First-principles data

GGA-PBEsol predicts that the niobium vanadium nitride Nb$_2$VN$_3$ (P$\bar{6}$m2, no. 187) (+3.6% equibiaxial strain in (0001)) has a D(E) averaged from about 0.4 eV below to about 0.4 eV above E$_F$ of 0.265 states/eV per atom, an energy relative to the unstrained structure of 56.13 meV/atom and a mean in-plane stress σ$_∥$ (positive = tensile) of 23.82 GPa.

GGA-PBE predicts that ordered PtGe$_{0.125}$Si$_{0.875}$ (Pm, no. 6) has a D(E) averaged from about 0.4 eV below to about 0.4 eV above E$_F$ of 0.255 states/eV per atom.

rVV10 gives TiNb3O8 (P2/m) a D(E) averaged from about 0.4 eV below to about 0.4 eV above E$_F$ of 0.516 states/eV per atom.

DFT-LDA gives TaNbW2Te8 (P-6m2) a D(E) averaged from about 0.4 eV below to about 0.4 eV above E$_F$ of 0.445 states/eV per atom.

GGA-PBEsol gives monoclinic Fe3Se4 (C2/m) (spins alternating (010) planes) a D(E) averaged from about 0.4 eV below to about 0.4 eV above E$_F$ of 1.090 states/eV per atom and a highest spin magnetic moment among all atomic sites of 1.799 μ_B. Experiment gives Fe3Se4 (monoclinic Cr3S4 type, C2/m) an ordered moment of 2.89 μB (powder, for Fe, 4.2 K, neutron diffraction).

GGA-PBE predicts that WHf2SiO8 (P3m1) (at 8 GPa) has a D(E) averaged from about 0.4 eV below to about 0.4 eV above E$_F$ of 0.351 states/eV per atom.

PBE+SOC gives gray antimony (Sb) (remark: doubtful) a D(E) averaged from about 0.4 eV below to about 0.4 eV above E$_F$ of 0.174 states/eV per atom.

WC predicts that ordered Hf$_{0.25}$Zr$_{0.75}$N (P$\bar{6}$m2, no. 187) has a D(E) averaged from about 0.4 eV below to about 0.4 eV above E$_F$ of 0.272 states/eV per atom.